elemental manganese (Mn) (#229) by BLYP (remark: not the ground state) -> cell volume per atom 11.4 Å3/atom; vs lab value: Mn (I-43m): volume 12.21 Å³/atom (298 K, diffraction)
W$_2$Mo$_2$S$_7$Se (#8) by rev-vdW-DF2 -> cell volume per atom 18.3 Å3/atom
AuTlTe$_2$ (#119) by MACE-MPA-0 (machine-learned potential) -> cell volume per atom 30.7 Å3/atom
Ti3V2N5 (Immm), -0.5% uniaxial strain along [100] by PBEsol -> cell volume per atom 8.9 Å3/atom
W$_3$MoGeSi$_7$ (#6), (010) in-plane biaxial strain of -2% by PBEsol -> cell volume per atom 13.1 Å3/atom
Fe$_{13}$Mn$_3$ (#123), (001) in-plane biaxial strain of +1.5% by MACE-MPA-0 (machine-learned potential) -> cell volume per atom 11.7 Å3/atom
Nb$_2$AsP (#44) by PBEsol -> cell volume per atom 16.3 Å3/atom
silicon(IV) oxide (SiO$_2$) (#180), pressurized to 5 GPa by Vashishta (force field) -> cell volume per atom 12.2 Å3/atom; vs lab value: SiO2 (P6222) at ambient pressure: volume 13.23 Å³/atom (diffraction)
CdHgTe2 (P3m1), P3m1 order with 50% unlike pairs by Stillinger-Weber (force field) -> cell volume per atom 33.8 Å3/atom
Mn2SeTe (P3m1) by PBEsol (remark: not the ground state) -> cell volume per atom 27.5 Å3/atom
titanium orthosilicate (TiSiO$_4$) (#65), (010) in-plane biaxial strain of -0.75% by rigid-ion Morse (force field) -> cell volume per atom 9.3 Å3/atom
Mg$_5$ZnO$_6$ (#12), uniaxial [100] strain of -2.4% by rigid-ion Morse (force field) -> cell volume per atom 9.3 Å3/atom
In$_2$GaAs$_3$ (#44) by LDA -> cell volume per atom 25.7 Å3/atom
TaWCo$_6$ (#187), (10$\bar{1}$0) in-plane biaxial strain of +1% by EAM (force field) -> cell volume per atom 12.2 Å3/atom
In$_3$AlAsSb$_3$ (#160) by PBEsol -> cell volume per atom 25.1 Å3/atom
K3LiMn2F8 (P-3m1) by PBE+U -> cell volume per atom 16.7 Å3/atom